Calculated properties

Formula; Symmetry; Case; Functional; Remark; Result; lab value
palladium; -; +0.8% equibiaxial strain in (110); GFN1-xTB (tight binding); -; "strain-induced change in total energy 0.418 meV/atom; average in-plane stress (σ_xx + σ_yy)/2 (tensile > 0) 0.684 GPa"; -
CdInPTe; R3m; -; r²SCANh; -; calculated E_gap 0.7 eV; -
cubic ReO3; Pm-3m; -; PBEsol; -; room-temperature resistivity 5 μΩ·cm; resistivity 9.2 μΩ cm (295 K)
sodium tantalum bismuth oxide Na2TaBiO6; R3; -1.6% equibiaxial strain in (0001); PBEsol; without LO-TO splitting; highest-frequency Γ mode without LO–TO splitting 813 cm^-1; -
Ba2PCl; R-3m; -; GLLB-SC; -; calculated E_gap 2.8 eV; -
ordered Ga0.2In0.8N; I-4m2; -; r2SCAN; -; "mass density 6.775 g/cm3; mean nearest-neighbour distance 2.107 Å; unit cell dimension a 3.454 Å; c-axis lattice parameter 24.62 Å; average nearest-neighbor distance at the 4-coordinate Ga site 1.998 Å"; -
tetragonal diiron boride; -; pressure: 16 GPa; HSE03; -; calculated E_gap 0.0 eV; Fe2B (I4/mcm) at ambient pressure: band gap 0 eV (a metal, no gap)
Cu2CdPbS2Se2; Fmm2; -; r2SCAN; -; ΔE_f -0.4 eV/atom; -
CdSe; P3121; -; r2SCAN; -; "unit cell dimension a 4.227 Å; c-axis lattice parameter 9.912 Å; mass density 6.217 g/cm3; mean nearest-neighbour distance 2.666 Å"; CdSe (hexagonal, P63mc): density 5.655 g/cm³ (single crystal, 298 K)
tantalum disilicide; Cmcm; -; rev-vdW-DF2; -; average DOS within approximately ±0.2 eV of the Fermi level 0.418 states/eV per atom; -
LaIBr2; Cmc21; -; HSE06+D3(BJ); -; calculated minimum vertical band gap 3.569 eV; -
Ca-Mg-Ga compound CaMg2Ga2; I4/mmm; -; PET-OMat-S (machine-learned potential); -; mean atomic volume 23 Å³ per atom; -
tantalum cobalt silicide TaCoSi; Cmcm; -; AM05; -; average DOS within approximately ±0.2 eV of the Fermi level 0.612 states/eV per atom; -
Tl3TeI; C2/m; -; r²SCAN+rVV10; -; lowest optical-branch frequency at the BZ center (negative for an imaginary mode) 15.96 cm^-1; -
Cd3Zn3S4Se2; P3m1; -; r2SCAN; -; harmonic mean of the directional hole effective masses 0.406 m₀; -
TiZrV2N4; P3m1; -; r2SCAN; -; average DOS within approximately ±0.2 eV of the Fermi level 0.547 states/eV per atom; -
Sn5GeAs6; Cm; -; r²SCAN+D3(BJ); -; mean atomic volume 27 Å³ per atom; -
ScNi2B2; C2/c; -; r²SCAN+rVV10; -; mean atomic volume 11 Å³ per atom; -
Ti2CuPdAl2; C2/m; -; PBEsol; -; calculated E_gap 0.0 eV; -
LuGaNb2O8; Cm; -; PBEsol; -; "lowest optical-branch frequency at the BZ center (negative for an imaginary mode) 76.71 cm^-1; mean electronic dielectric constant ε_∞ 4.579; long-wavelength refractive index n_∞ averaged over polarisation directions 2.140"; -
ordered Si0.5Ge0.25Sn0.25; R3m; +1.6% equibiaxial strain in (0001); r2SCAN; -; "unit cell dimension a 4.139 Å; c-axis lattice parameter 20.01 Å; mass density 4.153 g/cm3; mean nearest-neighbour distance 2.465 Å; d_min(Sn–first shell) 2.583 Å; distance from Sn to its farthest first-shell neighbor 2.605 Å"; -
TeS2; C2; +1.2% biaxial strain in the (100) plane; r²SCAN+D3(BJ); -; "strain-induced change in total energy 1.171 meV/atom; average in-plane stress (σ_xx + σ_yy)/2 (tensile > 0) 0.601 GPa"; -
cesium iridium sulfide CsIrS2; R3m; -; r2SCAN; -; ΔE_f -0.8 eV/atom; -
monoclinic silver carbonate; -; pressure: 5 GPa; MACE-MPA-0 (machine-learned potential); -; lowest optical-branch frequency at the BZ center (negative for an imaginary mode) 21.48 cm^-1; -